Simulation summary

r²SCAN+rVV10 gives SrTcP [P4/nmm] an elastic shear modulus of 18 GPa and a modulus of elasticity in tension of 48 GPa.
RPBE against the same mixture relaxed again predicts that Ag3AuGa [Pnma] (compare: mixture) has an energy above the competing-phase mixture (RPBE) of 38 meV atom⁻¹.
r2SCAN predicts that a neutral vacant magnesium site (Va$_\text{Mg}$) in α-Mg$_{3}$N$_{2}$ (Mg-rich) has an E$_{form}$ of 5.44 eV.
r2SCAN gives In3Mo15S19 [P21/m] a bulk modulus B of 47 GPa.
r2SCAN gives the (10-10) surface of Mg2SbN [P63/mmc] a surface energy γ of 0.91 J/m2.
DD-RSH-CAM with spin-orbit coupling gives Cd3Te2Se [Cc] a calculated energy band gap of 1.64 eV.
Measurements on AgGaO2 (R-3m) find a bulk modulus of 169 GPa (3-layer polytype, powder, synchrotron XRD to 9.7 GPa). r²SCAN+rVV10 predicts that 3R-AgGaO$_{2}$ has a bulk modulus B of 166 GPa.
r2SCAN gives a (03$\bar{3}$2)-oriented Sc$_{2}$TeO$_{6}$ surface [P321] (remark: about 0.3 eV more on a face of like energy) a semilocal EA of 3.83 eV and an ionization potential (semilocal DFT) of 7.55 eV.
r2SCAN predicts that Ca$_{2}$Ni$_{12}$Si$_{7}$ [P$\bar{6}$] has an atomic volume of 12.6 Å³ per atom.
r2SCAN gives Nb [Pm$\bar{3}$n] a net magnetization of 0.00 μB per atom.
HSE06 gives Pb$_{8}$HfTi$_{7}$O$_{24}$ [Pm$\bar{3}$m] a theoretical density of 8.60 g/cm^3 and an energy relative to the most stable decomposition products of 54 meV atom⁻¹.
r²SCAN+rVV10 predicts that a (110)-oriented Rb$_{2}$Te$_{5}$ surface [C2/m] has a semilocal EA of 3.04 eV and an ionization potential (semilocal DFT) of 3.38 eV.
r2SCAN gives TmFe3Si2 (30-31) [P6/mmm, no. 191] a surface energy γ of 2.09 J/m2.
r2SCAN predicts that Zr$_{5}$InPb$_{3}$ [P6$_{3}$/mcm] has an elastic shear modulus of 61 GPa and a modulus of elasticity in tension of 153 GPa.
band alignment in G0W0 (on r²SCAN's bands) predicts that a (0001)-oriented TlDyS$_{2}$ surface [R$\bar{3}$m] (remark: 4f levels left out) has an ionization energy (G0W0) of 4.82 eV and an E$_{vac}$ − E$_{CBM}$ (G0W0, most stable face) of 2.26 eV.
HSE06, as a correction to r²SCAN+rVV10 gives a (11$\bar{2}$0)-oriented MgZrO$_{3}$ surface [R3c] an ionisation potential at the HSE06 level of 8.20 eV and a HSE06 electron affinity of the most stable surface of 1.74 eV.